Formula	Space group	Case	Theory	Remark	Result	expt.
Ca3Ga3TaSi2O14	P321	-	r²SCAN+rVV10	-	mean atomic volume 12.2 Å3/atom	volume 12.34 Å³/atom (293 K, diffraction)
LBO (LiB3O5)	Pna21	on the r2SCAN structure	G0W0@PBE	-	calculated band gap 9.73 eV	band gap 7.78 eV (298 K, direct)
orthorhombic CrB	-	-	HSE06	-	mean atomic volume 8.4 Å3/atom	volume 8.55 Å³/atom (diffraction)
half-Heusler TiNiSb	-	-	vdW-DF-cx	-	spin moment per Ti atom 0.00 μ_B	-
LaPO4	P21/c	on the r2SCAN structure	DD-r²SCANH with spin-orbit coupling	-	calculated band gap 9.20 eV	band gap 8.7 eV
barringerite (Fe2P)	-	-	vdW-DF2	-	a-axis length 5.944 angstrom; lattice parameter c 3.519 angstrom	a = 5.865, c = 3.456 Å (Fe2P type)
NaCl-type LaS	-	-	PBE0	without LO-TO splitting	top zone-centre optical mode 265 1/cm	-
chalcopyrite CuAlSe2	-	-	r2SCAN	-	mean atomic volume 21.6 Å3/atom	volume 21.54 Å³/atom (diffraction)
aragonite (CaCO3)	-	-	PBEsol	-	mean atomic volume 11.1 Å3/atom	volume 11.35 Å³/atom (diffraction)
Fe2MnGa	Fm-3m	-	RPBE	-	spin moment per Fe atom 0.00 μ_B; spin moment per Mn atom 2.41 μ_B	-
Rb2TeI6	Fm-3m	r2SCAN+rVV10 optimized structure	G0W0@r²SCAN	-	calculated minimum direct energy gap 2.75 eV	-
Pd2ZrGa	Fm-3m	-	PBE+D3	-	mean atomic volume 16.2 Å3/atom	-
ZnSeO3	Pbca	-	r2SCAN	-	E_form -1.19 eV per atom	ZnSeO3 (phase not stated): formation enthalpy -155.9 kcal/mol (298 K)
GdNi	Cmcm	-	revPBE+D3	-	a-axis length 3.635 angstrom; lattice parameter b 10.083 angstrom; lattice parameter c 4.204 angstrom	a = 3.764, b = 10.329, c = 4.242 Å (diffraction, on the paper's own axes)
Bi2O2Se	I4/mmm	-	vdW-DF2	-	a-axis length 4.029 angstrom; lattice parameter c 12.853 angstrom	a = 3.88, c = 12.16 Å (tetragonal layered)
Eu3In2P4	Pnnm	-	rev-vdW-DF2	-	spin moment per Eu atom 6.72 μ_B	-
orpiment (As2S3)	-	-	HSE06	-	calculated minimum direct energy gap 3.23 eV	As2S3 (phase not stated): smallest direct gap 2.9 eV (single crystal, optical absorption and reflectivity)
pyrite-type NiS2	Pa-3	-	r²SCAN+rVV10	-	E_form -0.46 eV per atom	formation enthalpy -125 kJ/mol
rutile IrO2	-	-	vdW-DF3-opt2	-	mean atomic volume 10.7 Å3/atom	volume 10.68 Å³/atom (diffraction)
FeI2	P-3m1	-	LDA	-	mean atomic volume 24.5 Å3/atom	-
Bi2CdS4	C2/m	-	PBE	-	E_form -0.43 eV per atom	-
FeSb2O4	P4_2/mbc	-	BEEF-vdW	in its own antiferromagnetic order	magnetization M 0.00 μB per atom	-
Pd2Si	P-62m	-	PBEsol	-	a-axis length 6.461 angstrom; lattice parameter c 3.453 angstrom	a = 6.49, c = 3.43 Å (C22)
Mn4Nb2O9	P-3c1	-	r²SCAN+D4, with HSE06's ε∞	-	low-frequency dielectric constant 18.6	static permittivity 16 (ordered corundum-type, ceramic, at microwave frequencies)